Computed values

RhSnS (P21/c) | r2SCAN | volume 18.8 Å³ per atom
B2 rhodium aluminide (Pm$\bar{3}$m) | r2SCAN | volume 13.2 Å³ per atom
Nd$_{2}$MnReGe$_{2}$ (P$\bar{4}$m2), 1 + 1 superlattice | PBEsol | volume 19.9 Å³ per atom
IrGeP (Pmn21) | WC | volume 15.8 Å³ per atom
In4TeS (C2/m), 2 + 2 superlattice | r2SCAN | volume 28.0 Å³ per atom
CaCuBi (F$\bar{4}$3m) | PET-OMAD-S (machine-learned potential) | volume 23.8 Å³ per atom
Cr4CoRh (F-43m), 1 + 1 superlattice | r2SCAN | volume 11.7 Å³ per atom
rhombohedral potassium niobium oxide | PBEsol | volume 12.8 Å³ per atom [measured: KNbO3 (P4mm): volume 12.98 Å³/atom (diffraction)]
Hf$_{3}$Ti$_{3}$Te$_{4}$Se$_{2}$ (R32), 2 + 2 superlattice | PBEsol | volume 20.3 Å³ per atom
MgAs$_{2}$ (I4$_{1}$22) | HSE06 | volume 24.0 Å³ per atom
Rb$_{2}$Pt$_{3}$Se$_{2}$S$_{2}$ (Fmm2), 1 + 1 superlattice | PET-OMat-S (machine-learned potential) | volume 27.8 Å³ per atom
Cu$_{2}$SnBi (P$\bar{6}$m2) | PET-MAD-S 1.6 (machine-learned potential) | volume 20.0 Å³ per atom
Nb$_{2}$Pd (I4/mcm) | SevenNet-l3i5 (machine-learned potential) | volume 17.9 Å³ per atom
Zr$_{2}$TaSb (P4/mmm) | r2SCAN | volume 21.1 Å³ per atom
ScInTe2 (P-3m1), 3 + 3 superlattice | PET-OMat-S (machine-learned potential) | volume 31.0 Å³ per atom
TiGeO$_{4}$ (P2$_{1}$), 2 + 2 superlattice | PBEsol | volume 18.6 Å³ per atom